Simulation summary

Formula  Symmetry  Case  Functional  Remark  Result  experimental value
CuInAl  Fmmm  -  PET-MAD-S 1.6 (machine-learned potential)  -  G_VRH 23.88 GPa; VRH-averaged elastic modulus E 65.76 GPa  -
alpha-quartz SiO2  P3121  (0001) surface, 7.4 Å film  r2SCAN  doubtful: it includes the strain energy of another functional's geometry  E_surf 2.5 J/m2  SiO2 (quartz, P3121): mean surface energy = 0.78 J/m² (powder)
MoWN₂  P3m1, no. 156  -  PBE  doubtful  average v_F 3.334 10⁵ m/s  -
WNb₄CN₄  P3m1, no. 156  sulfur-for-nitrogen substitution (S_N) (site 2 of 4), 1 in 16  PBEsol  -  a-axis length 2.955 angstrom; unit-cell parameter c 14.36 angstrom; average of the 6 shortest interatomic distances from the doping site 2.326 angstrom; per-atom volume change ΔV/V_0 2.161 %  -
NiFeGe₂  Pmn2₁, no. 31  -  PBEsol  -  min. optical phonon freq. at Γ (imag. as negative) 106.3 cm⁻¹  -
GaAs  -  -  SevenNet-l3i5 (machine-learned potential)  -  cell volume per atom 24 Å^3/atom  volume = 22.59 Å³/atom (diffraction)
Sn4Si3GeO16  Immm  -  PBEsol  -  average electron effective mass 0.25 m_0  -
GeP  -  neutral P vacancy (site 3 of 3) in a sheet, 36-atom cell, Ge-rich  PET-MAD-S 1.6 (machine-learned potential)  -  defect formation energy 1.9 eV  -
MoW₃N₄  P3m1, no. 156  neutral tungsten vacancy defect (Vac_W) (site 3 of 3), 32-atom cell  PBE  -  mean outward displacement of first-shell atoms from the defect site -0.002 angstrom; largest displacement magnitude among host-lattice atoms 0.172 angstrom  -
CaGe(001)  Cmcm, no. 63  3.9 Å film  r2SCAN  -  WF 2.9 eV  -
Pt2Pd2AlZn3  Fmm2  -  SevenNet-0 (machine-learned potential)  doubtful: it relaxed to a cell whose proportions differ from the given one's by over 8%  incompressibility 134 GPa  -
SnSi₉  I4̄m2, no. 119  -  PBEsol  -  calculated HOMO-LUMO gap 0.183 eV  -
GaSb(110)  -  6.6 Å film  HSE06  -  EA 4.3 eV  electron affinity = 4.06 eV (single crystal, (110) face, photoelectric threshold minus gap)
GaIn₂Te₃  P3̄m1, no. 164  germanium-for-gallium substitution (Ge_Ga), 1 in 4  PET-OMat-S (machine-learned potential)  -  substitutional energy 0.2 eV  -
Co₆TiGe₆  P6/mmm, no. 191  -  LDA  doubtful: it includes the strain energy of another functional's geometry  formation energy per atom -0.3 eV/atom  -
W₃Nb₃C₅  Cm, no. 8  -  LAK  -  calculated electronic band gap 0.0 eV  -
MoWTe₄  Pmn2₁, no. 31  atomically thin sheet, 4 layers  r2SCAN+rVV10  -  WF 4.7 eV  -
Ni₂GeSi  Pmn2₁, no. 31  -  RPBE  doubtful: it includes the strain energy of another functional's geometry  formation energy per atom -0.3 eV/atom  -
ScKRb₂H₆(110)  Fm3̄m, no. 225  13.0 Å film  PET-MAD-S 1.6 (machine-learned potential)  -  E_surf 0.4 J/m2  -
Al₃Zr  -  film, in (100) orientation,, about 8 Å thick, with Ir for the outermost Al  LDA  -  DOS within ~0.2 eV of E_F 0.715 states/eV per atom  -
SiGe₅N₈  Pm, no. 6  boron-for-germanium substitution (B_Ge) (site 3 of 5), 1 in 10  PBEsol  doubtful: the moment doesn't fit the electron count, so bands are partly filled on this k-mesh  net magnetic moment of the simulation cell (spin only) 0.617 Bohr magnetons; maximum local spin moment 0.134 Bohr magnetons  -
CuTe2Cl  -  sheet  HSE06  -  VBM depth below vacuum 6.0 eV  -
InScYN₃(112̄0)  P3m1, no. 156  6.7 Å film  revPBE  doubtful: it includes the strain energy of another functional's geometry  E_surf 1.8 J/m2  -
NbTaN₂  Pm, no. 6  -  PBE  -  a-axis length 5.912 angstrom; lattice constant b 2.891 angstrom; unit-cell parameter c 7.822 angstrom  -